AlPd5Ag (space group P1); EAM (force field); volume 15.3 Å3/atom
Ba2Pt4InSn (space group P-3m1); r²SCAN+SOC; volume 26.0 Å3/atom
Sn3Pb3TeSe5 (space group Cm); MACE-MPA-0 (machine-learned potential); volume 29.8 Å3/atom
In2CuAgSe2Te2 (space group C2); r2SCAN; volume 29.1 Å3/atom
IrB2 (space group Pmmn); PET-OMat-S (machine-learned potential); volume 9.5 Å3/atom
Sc8AsP3Se4 (space group R-3m); r2SCAN; volume 19.8 Å3/atom
Ta3Ti2Si4 (space group P2_1/c); HSE12s; volume 15.4 Å3/atom
PdPtHfMg (space group F-43m); r2SCAN; volume 16.9 Å3/atom
SnCu2S3 (space group Cc); r2SCAN; volume 20.0 Å3/atom; vs lab value: volume = 20.11 Å³/atom (diffraction)
AgCuAl2Se4 (space group I-42m); HSE06; volume 23.3 Å3/atom
Y2Sc2Sb3Te (space group Cmmm); PBEsol; volume 26.7 Å3/atom
Ga3Cu3TiHf2 (space group Amm2); r2SCAN; volume 15.3 Å3/atom
InAl3P3Sb (space group Pm); PBEsol; volume 23.6 Å3/atom
ordered Cd0.5Zn0.5Se (space group Pmn2_1); r2SCAN; volume 25.5 Å3/atom
Ag3Na2RbP2 (space group C2/m); HSE06; volume 24.3 Å3/atom
Mg6PtAg2 (space group P-3m1); PBEsol; volume 18.4 Å3/atom
Pb4SrSe2S3 (space group Immm); HSE06; volume 28.0 Å3/atom
Li2TeF6 (space group P-31m); PBEsol; volume 11.6 Å3/atom
Cu2Ba2O3 (space group C2/m); PBEsol; volume 20.5 Å3/atom
CuBa2Ge2O7 (space group P-42_1m); r2SCAN; volume 16.4 Å3/atom
L12 GaPu3; PBEsol (remark: not the ground state); volume 21.9 Å3/atom
Al10PtNiTi2 (space group I4/mmm); HSEsol; volume 15.5 Å3/atom
PdRb2SSe (space group Cmc2_1); r²SCAN+D3(BJ)-ATM; volume 28.4 Å3/atom
bowieite (Rh2S3); PBEsol; volume 15.3 Å3/atom; vs lab value: volume = 15.54 Å³/atom (diffraction)
Bi2Mg4Ba4SbAsH4 (space group Pm); MS-PBEl; volume 26.2 Å3/atom
V4Li2Na2Se5S3 (space group Cm); HSE06; volume 16.6 Å3/atom
Pd2GdGe2 (space group Fmmm); PBEsol; volume 18.0 Å3/atom
NbK3O2S2 (space group Fmm2); PBEsol; volume 26.5 Å3/atom
RuNi2Pt3 (space group Amm2); PBEsol; volume 13.3 Å3/atom
Pb5Se5S (space group C2/m); PET-MAD-S 1.6 (machine-learned potential); volume 29.9 Å3/atom
Zn2Ca2PbSrS6 (space group Amm2); SevenNet-0 (machine-learned potential); volume 23.8 Å3/atom
CdZn5S5Se (space group P2); r²SCAN+D3(BJ)-ATM; volume 20.7 Å3/atom